Compound, Symmetry, Case, Theory, Remark, Result, experimental value
barium yttrium oxide Ba3Y4O9, No. 146, -, rSCAN, doubtful: it includes the strain energy of another functional's geometry, formation energy -3.54 eV/atom, -
Z-phase TaCrN, P4/nmm, -, r2SCAN meta-GGA, without LO-TO splitting, highest zone-center phonon 588 cm-1, -
Pt-Au compound Pt7Au, No. 225, -, r2SCAN meta-GGA, -, lowest optical phonon at the zone centre (negative if imaginary) 78.95 cm⁻¹, -
wurtzite GaN, P63mc, -, WC, -, volume 11.5 Å³/atom, volume = 11.52 Å³/atom (diffraction)
cesium scandium cadmium bromide CsScCdBr6, No. 149, -, DD-r2SCANH, -, calculated band gap 6.00 eV, -
Cu-Pd-Sn compound CuPdSn8, No. 21, -, GGA-PBEsol, -, volume 23.4 Å³/atom, -
Nb2W2RuC5, P3m1, -, OFR2, -, volume 10.7 Å³/atom, -
Ta-W-Ti compound Ta2WTi, No. 225, -, HSE06 hybrid DFT, -, volume 17.1 Å³/atom, -
ZrWN, Imma, -, PET-MAD-S 1.6 (machine-learned potential), -, bulk modulus 220 GPa, -
strontium magnesium zirconium oxide SrMg2Zr2O7, No. 44, -, GGA-PBEsol, -, bulk modulus 147 GPa, -
sodium metaantimonite (NaSbO2), No. 15, -, TASK, -, calculated smallest direct gap 2.646 eV, -
Mo-Pt-Ni compound Mo2PtNi, No. 25, -, SevenNet-0 (machine-learned potential), -, formation energy -0.25 eV/atom, -
Zr2CN, No. 51, -, rSCAN, -, formation energy -1.41 eV/atom, -
potassium lithium copper bromide KLiCu2Br4, No. 23, "ε_[010] = +0.5%, uniaxial", CHGNet 0.3.0 (machine-learned potential), -, volume 28.3 Å³/atom, -
SiGe3O8, No. 81, -, HSE06 hybrid DFT, -, calculated band gap 6.13 eV, -
MgGeS3, No. 148, -, HSE06 hybrid DFT, -, electron effective mass 0.52 m_e, -
Sc-Cu-Pb compound ScCuPb, No. 216, -, PET-MAD-S 1.6 (machine-learned potential), -, lowest optical phonon at the zone centre (negative if imaginary) 157.6 cm⁻¹, -
magnesium mercury zinc sulfide Mg2Hg3Zn3S8, No. 156, -, r2SCAN meta-GGA, doubtful, mean lattice thermal conductivity at 300 K 1.886 W/(m K); lattice thermal conductivity along the c axis at 300 K 0.600 W/(m K); mean lattice thermal conductivity at 300 K with a single isotope of each element 1.931 W/(m K), -
zinc blende ZnS, -, "biaxial ε_∥ = -1%, (110) plane", HSE06 hybrid DFT, -, calculated smallest direct gap 3.404 eV, "unstrained ZnS (cubic, F-43m): band gap = 3.67 eV (298 K)"
barium lead oxide BaPb3O4, No. 107, -, DFT-LDA, -, calculated band gap 1.89 eV, -
GeSiC2, No. 187, "ε_[11-20] = +0.5%, uniaxial", HSE06+D3(BJ), -, calculated band gap 2.07 eV, -
potassium gallium hydride K2GaH5, No. 123, -, SevenNet-0 (machine-learned potential), -, bulk modulus 19 GPa, -
VHfS3Se, No. 156, -, r2SCAN+D3(BJ), -, density of states within about 0.2 eV of the Fermi level 0.250 states/eV per atom; spin polarisation near the Fermi level 86.50 %; elastic constant C11 -1.76 GPa; elastic constant C12 163.1 GPa; elastic constant C13 8.18 GPa; elastic constant C33 40.69 GPa, -
La-Pd-Ga compound LaPdGa, No. 187, -, r2SCAN+SOC, -, density of states within about 0.2 eV of the Fermi level 0.710 states/eV per atom; mean Fermi velocity 4.853 10⁵ m/s, -
GeO2, C2, -, r2SCAN meta-GGA, -, lattice constant a 5.175 Å; lattice constant b 8.783 Å; lattice constant c 8.564 Å; density 3.577 g/cm³; mean distance to the nearest neighbour 1.741 Å; β of the conventional cell 93.31 °, GeO2 (phase not stated): density = 4.228 g/cm³ (given as specific gravity)
Mo6B3C, No. 38, "-1.5% (001) biaxial strain, out-of-plane dimension fixed", GGA-PBEsol, without LO-TO splitting, highest zone-center phonon 609 cm-1, -
scandium indium nitride Sc2InN3, No. 10, -, GGA-PBEsol, -, mean distance from the In site to its 6 nearest neighbours 2.296 Å, -
titanium(IV) telluride (TiTe2), No. 139, -, r2SCAN+rVV10, -, calculated band gap 0.00 eV, "TiTe2 (P-3m1): band gap = 0 eV (metallic, no gap)"
Nb2VMo, P4/mmm, -, GGA-PBEsol, -, elastic constant C13 149.9 GPa; elastic constant C33 317.4 GPa; elastic constant C44 21.41 GPa; Drude plasma energy (mean over directions) 7.639 eV; Drude plasma energy (in the basal plane) 7.514 eV; Drude plasma energy (along c) 7.882 eV, -
In2Te2BrI, No. 8, -, r2SCAN+D4, -, formation energy -0.70 eV/atom, -
Pb7S5SeTe, No. 160, -, DFT-LDA, -, volume 25.8 Å³/atom, -
TaMo2AlB8, P6/mmm, -, GGA-PBEsol, -, density of states within about 0.4 eV of the Fermi level 0.319 states/eV per atom; shear modulus (Hill average) 158.4 GPa; Young's modulus (Hill average) 396.4 GPa; elastic constant C11 598.7 GPa; elastic constant C12 98.73 GPa; elastic constant C13 132.7 GPa, -